Relaxed structures from a DFT study of interstitial B in Si3N4 (P31c)

They can include metastable forms and reference structures, such as a clean host or a free molecule. Learned potentials proposed many of the starting structures, and made any amorphous part.

A periodic cell (BN48Si36, charge +2, atomic moments summing to 0.6 μB), relaxed in r2SCAN with forces of up to 0.43 eV/Å left:
85
Lattice="3.8763 -6.7139 5.6197 -7.7525 0 5.6197 -3.8763 -6.7139 -5.6197" pbc="T T T"
N -3.896 -6.71 -3.988
N -2.664 -8.83 -2.59
N -6.323 -6.69 -2.573
N -2.696 -4.571 -2.617
N -5.038 -9.323 -1.281
N -8.751 -6.375 -1.267
N -1.04 -6.406 -1.291
N -5.534 -4.403 -1.253
N -1.177 -2.6 -1.292
Si -3.544 -8.432 -1.166
N -3.863 -6.734 -1.152
Si -2.569 -5.588 -1.189
N -1.752 -11.042 -1.118
Si -5.489 -6.154 -1.141
B -1.259 -9.792 -0.041
Si -6.196 -9.6 -0.014
Si -7.968 -7.261 0.019
Si -0.235 -7.267 -0.015
Si -5.206 -3.264 0.038
Si -2.297 -2.909 -0.012
N -2.585 -8.976 0.225
N -6.325 -6.738 0.227
N -2.678 -4.579 0.203
Si -2.902 -11.268 0.49
N -1.3 -10.83 1.401
N -5.536 -9.036 1.51
N -8.792 -7.005 1.529
N -1.028 -7.028 1.524
N -5.032 -4.101 1.549
N -1.701 -2.295 1.513
Si 0.294 -11.733 1.591
Si -2.54 -7.863 1.636
Si -10.312 -7.828 1.639
Si -5.496 -7.296 1.645
N -3.857 -6.742 1.632
Si -3.559 -5.028 1.634
Si -1.626 -0.586 1.682
N -3.795 -11.199 2.363
N -7.769 -4.47 2.507
N 0 -4.463 2.519
Si -4.095 -12.926 2.832
Si -5.235 -10.144 2.785
Si -7.973 -6.161 2.803
Si -0.236 -6.153 2.799
Si -6.187 -3.828 2.825
Si 1.561 -3.793 2.836
Si -9.126 -3.436 2.79
Si -1.362 -3.43 2.807
Si -2.231 -10.479 2.896
N -6.47 -11.335 3.007
N -6.33 -6.696 3.02
N 1.43 -6.663 3.031
N -2.632 -4.597 3.014
N -6.537 -2.134 3.034
N -2.643 -8.837 3.052
N -5.02 -9.373 4.329
N -1.046 -6.408 4.331
Si -5.52 -6.134 4.45
Si 2.301 -6.125 4.403
Si -2.583 -5.585 4.438
N -5.579 -4.402 4.365
Si -6.414 -12.298 4.452
Si -3.568 -8.407 4.47
N -3.89 -6.715 4.453
Si -7.436 -1.719 4.451
N -7.817 -8.981 5.333
N 0.022 -8.929 5.314
N -3.89 -2.233 5.321
Si -6.211 -9.607 5.606
Si -0.284 -7.272 5.609
Si -5.238 -3.276 5.643
N -6.548 -11.293 5.825
N -2.612 -8.816 5.839
N -6.342 -6.763 5.822
N -2.675 -4.577 5.829
N -6.52 -2.114 5.846
N 1.354 -6.516 5.895
N -5.588 -9.024 7.137
Si -5.514 -7.297 7.247
N -1.035 -7.009 7.158
N -5.028 -4.086 7.202
Si -2.575 -7.839 7.274
N -3.885 -6.715 7.266
Si -3.561 -5.019 7.253
N -3.86 -6.713 10.076
